Computed values

Pca2_1 ZrO2 (011) slab in vacuum (8 cation layers), polar direction c, 38 Å² surface cell with 2 F⁻ attached to the positive face and 2 O exchanged for F on the negative face by PBEsol on r2SCAN+rVV10 geometries (remark: not checked against measurements; includes the effect of the field from its faces' net charge; it may have no barrier to the lower form; rough, as the bare film leaves this phase; only metastable) -> total-energy change from the pristine slab per charge pair introduced at the surfaces, with HF as reactant and H2O as product (negative = exothermic) -1.425 eV
am-InGaZnO4, Zn atom (bonded to 5 O at 1.98 to 2.27 Å), undefected host, quenched structure no. 3 by r2SCAN meta-GGA (remark: such values missed their lab check; a learned potential made the glass) -> ⁶⁷Zn NMR quadrupolar coupling parameter C_Q 25.9 MHz, asymmetry ηQ of the quadrupole coupling tensor 0.26
EI fragmentation FeBr2(CO)4 + e⁻ → [CO]⁺ + FeBr2(CO)3 + 2e⁻ (gas phase) by PBE0-D3(BJ)//ωB97X-D3(BJ) (remark: not checked against measurements; a ground state's spin is unsure) -> Eth (thermochemical, 0 K) 14.95 eV
LuPdIn (P-62m) by r2SCAN + spin-orbit coupling + Boltzmann transport (remark: the same calculation in r2SCAN missed its lab check) -> electrical resistivity due to phonon scattering at 373 K, current along a 71.4 μΩ cm, ρc(373 K), phonon-limited 32.9 μΩ cm, phonon-limited electrical resistivity at 373 K, averaged over directions 51.4 μΩ cm
bare W(110), ordered monolayer of the thiol C11H22S (R-SH → RS* + ½ H2, R = undec-10-enyl) by optB88-vdW on rev-vdW-DF2 geometries (remark: this kind of calculation missed its lab check) -> surface coverage that minimizes the energy per molecule (out of 3.54, 4.04 and 4.72) 3.54 molecules/nm²
fluorinated β-Ga2O3(010), with 11.6 F per nm², reaction Ga* + 3 F* + Zn(C2H5)2(g) → Ga vacancy + GaF2(C2H5)(g) + ZnF(C2H5)(g) at a top Ga atom (originally bonded to 3 F and 2 O), 1.37 nm² cell by HSE06-D3(BJ)//r2SCAN+rVV10 (remark: r2SCAN+rVV10 missed its lab check on which materials etch; the surface is metastable, as it has a lower form) -> energy change of the overall reaction per etched atom 3.64 eV
monoclinic HfO2, Fe(Hf), charge 0, spin 2, about C1 symmetry, nucleus: O with 1 Fe at 1.89 Å and 2 Hf at 2.08 to 2.09 Å, 1.89 Å from the atom with the most spin by HSE06 hybrid DFT (remark: the ground state is unsure) -> a_iso(¹⁷O) -4.53 MHz, anisotropic part b of the ¹⁷O hyperfine interaction (A∥ = a_iso + 2b) 4.84 MHz, nuclear quadrupole coupling constant of ¹⁷O -6.58 MHz, asymmetry of the EFG tensor 0.27, net spin within the atom's Voronoi cell -0.062 electrons, spin-up minus spin-down s occupation in the atom's PAW sphere 0.001 electrons
alpha-SnO (P4/nmm), P on Sn's site by r2SCAN+rVV10 -> QTAIM charge of the P atom with the defect in the +1 charge state 2.30 e
aqueous cleavage of the Si-O bond of Si(OSi(OH)3)(OH)2-OSi(OH)3 (a cluster model of SiO2) by water, associative reaction in pure water with 3 more waters included explicitly by PBE0-D3(BJ)/SMD//B3LYP-D4 (remark: this method missed its lab check; in ωB97M-V/SMD it lies below a neighboring minimum, so is no barrier from that side) -> Gibbs activation energy ΔG‡ of TS1 measured from the separate reactants (2 H transfers with formation of the Si-O bond, 25 °C) 65.4 kJ/mol, Gibbs free energy of the second transition state (H transfer) relative to the separated reactants at 25 °C 69.9 kJ/mol
alpha-quartz SiO2, N(i), spin magnetic moments of 1 and 0 μB in charge states -2 and -3, respectively, metastable in charge state -2 by DD-r2SCAN (remark: one charge is never the lowest (negative U); an unsure charge correction) -> total mass-weighted distortion ΔQ (-2/-3) 9.18 amu^½ Å, maximum ionic displacement between the -2 and -3 charge states 0.72 angstrom
gaseous SrCl, name: strontium monochloride by binary-encounter-Bethe (BEB) theory on Hartree-Fock orbitals with an ωB97M-V threshold (remark: not checked against measurements) -> Maxwellian electron-impact ionization rate coefficient at Te = 2 eV 3.8e-15 m³/s, Maxwellian electron-impact ionization rate coefficient at Te = 3 eV 1.3e-14 m³/s, Maxwellian electron-impact ionization rate coefficient at Te = 5 eV 4e-14 m³/s, Maxwellian electron-impact ionization rate coefficient at Te = 10 eV 1.1e-13 m³/s
Cu3Al (Pmmn), 0.2 at.% excess Al, with the a axis shorter than b by PBEsol + transition-state theory with r2SCAN vibrations (remark: the same calculation in r2SCAN missed its lab check on diffusion in compounds; leaves out a mechanism that could be faster; a lower path may exist) -> local Arrhenius slope −kB ∂ln D/∂(1/T) at 300 °C for net-transport, non-tracer D of whole formula units along b 1.70 eV, log10 of the mass-transport (not tracer) diffusion coefficient of whole formula units in cm²/s at 100 °C along the b axis -26.7, log10 of the mass-transport (not tracer) diffusion coefficient of whole formula units in cm²/s at 300 °C along the b axis -18.6, log10 of the mass-transport (not tracer) diffusion coefficient of whole formula units in cm²/s at 400 °C along the b axis -16.4
Th3P4-type La3Se4, r2SCAN-relaxed structure by r2SCAN + spin-orbit coupling + Boltzmann transport with a constant relaxation time (remark: the same calculation in r2SCAN missed its lab check on Hall coefficients for a constant mean free path; without dispersion, so weakly bound layers or chains may lie too far apart) -> ordinary Hall coefficient for ωcτ ≪ 1 at 295 K (RH < 0 for electrons) -12.2 ×10⁻¹⁰ m³/C
gaseous Ir(OH)2, name: dihydroxoiridium by ωB97M-V//ωB97X-D3(BJ) (remark: a ground state's spin is unsure; spin-contaminated) -> ΔE_relax (cation, neutral geometry → cation geometry) -0.44 eV, E(anion//anion) − E(anion//neutral) -0.37 eV
a-SiCN:H with 39 at.% H (modeled as Si36N22C28H54), reaction Si-N + HF → Si-F + H-N of one molecule with one Si-N bond, one typical 1.77 Å Si–N bond, bonded neighbours: 1 N and 3 C for the target Si, 3 Si for the outgoing N, whose back-bonds lie at 113° and 119° to the bond by transition-state theory on r2SCAN+rVV10 (remark: not checked against measurements; the glass is a bond-switching model; the highest of 2 saddles; no tunnelling or back reaction) -> base-10 logarithm of the ZPE-inclusive rate prefactor in s⁻¹ at 900 °C 12.2
on Ru(10-11), the step Ru(cyclo-CH2CHCHCHCHCH)(C6H6)(a) → Ru(C6H6)(a) + cyclo-CH2CHCHCHCHCH(a) by harmonic transition-state theory on optB88-vdW//rev-vdW-DF2 (remark: the same calculation in rev-vdW-DF2 missed its lab check on barriers) -> log10 kf(200 °C) in s⁻¹ 10.2, log10 kf(300 °C) in s⁻¹ 10.7, log10 kf(400 °C) in s⁻¹ 11.1, log10 of the reverse rate coefficient in s⁻¹ per surface site at 300 °C, for unit coverages of the reacting species 9.1
gas-phase dissociative electron attachment e⁻ + ZrCp(OH)3 → ZrCp(OH)2 + OH⁻ by ωB97M-V//ωB97X-D3(BJ) (remark: not checked against measurements) -> Eth (thermochemical, 0 K) 3.33 eV
Co(0001) slab (P6_3/mmc), unreconstructed surface by RPBE on rescaled PBEsol geometries (remark: not checked against measurements) -> workfunction 4.73 eV; vs measured: Co (hcp, P63/mmc): work function 5.1 eV ((0001) face, 300 K, photoemission)
bare RuAl(110) surface, surface Ru atom (bonded to 6 Al and 4 Ru, and to C and O of the adsorbate; 0.1 Å above the adsorbate-free surface's top heavy atom; one of 3 alike) beside intact adsorbed Mo(CO)6, θ = 1.00 nm⁻² by r2SCAN+rVV10 (remark: at best metastable, as a reacted form is lower) -> shortest Ru-Al bond distance 2.56 angstrom, maximum bond distance r_max(Ru–Al) 2.63 angstrom, minimum Ru–Ru bond length 2.93 angstrom, Ru-Ru bond length (max) 3.02 angstrom, Ru–C(ads) bond length 2.18 angstrom, Ru–O(ads) bond length 2.18 angstrom
amorphous indium gallium oxide with an atomic In:Ga ratio of 1:1, In atom (bonded to 5 O; 3.65 Å from the defect) at an O vacancy (charge +2; the missing O was bonded to 1 In and 2 Ga; nearest metals In at 2.1 Å, Ga at 2.2 Å, Ga at 2.3 Å, Ga at 2.7 Å and Ga at 3.2 Å) by HSE06 on r2SCAN geometries (remark: such values missed their lab check, which had only other elements; a learned potential made the glass; includes a lasting rearrangement of the glass) -> ¹¹⁵In NQCC (C_Q) 153 MHz
polar orthorhombic (Pca21) ZrO2 with Ge on 6.25% of the cation sites, (001) film at -3% biaxial strain, one quasi-random Zr30Ge2O64 cell by r2SCAN+rVV10 -> mean Born charge of germanium 4.49 e, mean Born charge of zirconium 5.36 e, mean Born charge of oxygen -2.65 e
Si(100)-(2×1):H,NH2 (one of each per dimer, NH2 at the same end of every dimer in a row), band of the symmetric N-H stretch of weakly hydrogen-bonded NH2 bonded to Si (one mode per cell) at the reacting site after the step N-H* + SiMe3(NMe2) → N-SiMe3* + HNMe2, in-plane cell area of 1.2 nm² by DFT (PBEsol) (remark: the product may have lower forms) -> mean bond distance of the stretching bonds 1.024 angstrom
gas-phase reaction Ga(NEt2)3 → GaH(NEt2)2 + EtN=CHMe by transition-state theory on ωB97M-V//PBE0-D3(BJ) (remark: not checked against measurements) -> log10[k∞(200 °C)/s⁻¹] -5.6, log10[k∞(300 °C)/s⁻¹] -2.3, log10[k∞(400 °C)/s⁻¹] 0.0
Ru at the Σ5 (210)[001] symmetric tilt grain boundary in fcc Cu, substituting for Cu, 3.5 solute atoms per nm² by r2SCAN meta-GGA (remark: the functionals differ on the solute's moment) -> moment on the Ru solute atom 1.04 μB
substitutional O on the Si site 4.6 Å below the Si/Ti-terminated C54-TiSi2(131) surface, shortest axis a, longest axis c, oxygen relaxes out of the lattice site by r2SCAN+rVV10 on rescaled rev-vdW-DF2 geometries (remark: the same calculation in rev-vdW-DF2 missed its lab check on pure metals) -> substitution energy of O for Si (O referenced to gas-phase H2O minus H2, Si to solid Si) 1.73 eV
short-circuited Al(111)/wurtzite Al0.67Sc0.33N(0001)/Al(111) capacitor, 8 cation planes thick, ordered alloy with zigzag chains of the rarer cation, fcc Al strained to fit the film, abrupt single-domain model, with 1/3 N removed for each outermost cation at its top interface, at the top electrode by PBEsol on r2SCAN+rVV10 geometries (remark: the same calculation in r2SCAN+rVV10 missed its lab check; an electrode reconstructed; includes any change in the interface's bonding) -> switching-induced shift of the electron injection barrier (P away from minus toward the electrode) 0.24 eV
HfSi (Pnma), 0.2 atomic percent excess silicon by PBEsol + transition-state theory with r2SCAN vibrations (remark: the same calculation in r2SCAN missed its lab check on diffusion in compounds; a lower path may exist) -> Ea of Si net-transport diffusivity (not tracer) at 300 °C, ∥ c 3.86 eV, log₁₀ of the c-axis Si diffusivity for net mass transport (not the tracer diffusivity) in cm²/s at 100 °C -57.8, log₁₀ of the c-axis Si diffusivity for net mass transport (not the tracer diffusivity) in cm²/s at 300 °C -39.6, log₁₀ of the c-axis Si diffusivity for net mass transport (not the tracer diffusivity) in cm²/s at 400 °C -34.5
adsorbed layer of Br atoms on Al-terminated Al3Ti(110), in-plane cell area 1.4 nm² by rev-vdW-DF2 -> work function Φ at 0.7 nm⁻² 4.45 eV, q_Bader per adsorbate (average, 0.7 nm⁻²) -0.81 e, work function Φ at 2.9 nm⁻² 4.71 eV, q_Bader per adsorbate (average, 2.9 nm⁻²) -0.79 e, work function Φ at 4.3 nm⁻² 4.84 eV, q_Bader per adsorbate (average, 4.3 nm⁻²) -0.79 e
metathesis reaction RuCl4(g) + SiH3N(CH3)2(g) → Ru(N(CH3)2)Cl3(g) + SiH3Cl(g) by ωB97M-V//ωB97X-D3(BJ) (ωB97X-V for some structures) (remark: not checked against measurements; a ground state's spin is unsure) -> activation enthalpy at 298 K relative to the separated reactants on the singlet surface -38.8 kJ/mol
amorphous phase of In-Ga-Zn-O with 1:2:1 cation stoichiometry, O atom (bonded to 1 In, 1 Ga and 1 Zn; 2.69 Å from the defect) at an O vacancy (charge +2; the missing O was bonded to 3 In; nearest metals In at 2.3 Å, In at 2.5 Å, In at 2.7 Å, Ga at 3.3 Å and Ga at 3.9 Å) by HSE06 on r2SCAN geometries (remark: such values missed their lab check; a learned potential made the glass) -> nuclear quadrupole coupling constant C_Q of ¹⁷O 5.99 MHz
the gas-phase dissociative ionization e⁻ + Nb(SH)4 → Nb(SH)3 + SH⁺ + 2 e⁻ by r2SCAN-D4//ωB97X-D3(BJ) (remark: not checked against measurements) -> Eth (thermochemical, 0 K) 13.89 eV
amorphous In-Ga-Zn oxide (In:Ga:Zn = 1:1:4), O atom (bonded to 1 In, 1 Ga and 1 Zn; 3.02 Å from the defect) at an O vacancy holding one H (charge +1; as H on metal; the missing O was bonded to 2 Ga and 1 Zn; nearest metals Zn at 1.9 Å, Ga at 1.9 Å, Ga at 1.9 Å, Ga at 3.2 Å and Ga at 3.4 Å) by HSE06 on r2SCAN geometries (remark: such values missed their lab check; a learned potential made the glass) -> nuclear quadrupole coupling constant C_Q of ¹⁷O -4.46 MHz